Calculated properties

- LiFeS2 (I-42d): r2SCAN maximum magnetic moment on an individual atom 3.44 μ_B, magnetisation μ0M 0.00 T, E(lowest non-FM order) − E(FM) -489.8 meV per magnetic atom
- PdPt2Zn (Cmmm): r2SCAN theoretical density 15.92 g/cm^3, formation energy with respect to competing phases 16 meV/atom, cohesion energy 4.59 eV/atom, density of states at the Fermi level 0.77 per eV per atom
- åkermanite-type Sr2CoSi2O7: r2SCAN+U total magnetic moment per atom 0.00 Bohr magnetons per atom [experiment: saturation moment per atom = 0.2917 μB (single crystal, in a saturating field, 2 K, high-field magnetization up to 32 T)]
- Ti5NbAl3 (P6_3/mmc): r2SCAN total magnetic moment per atom 0.13 Bohr magnetons per atom